Calculated properties

According to revPBE, YTaO$_4$ in P2$_1$, #4 (-2% (001) biaxial strain) has a calculated min. direct gap of 3.531 eV. As measured, unstrained YTaO4 (C2/c) has an optical gap of 5.0 eV (single crystal, absorption edge from Tauc plots of polarized transmittance).
According to RPBE, YGaN$_2$ in P3m1, #156 (at p = 3 GPa) has a calculated min. direct gap of 1.103 eV.
At the HSEsol level, ordered In$_{0.5}$Sc$_{0.25}$Al$_{0.25}$N in P3m1, #156 shows a calculated min. direct gap of 1.815 eV.
According to r²SCAN, α-GeTe (at p = 4 GPa) has a calculated min. direct gap of 0.404 eV.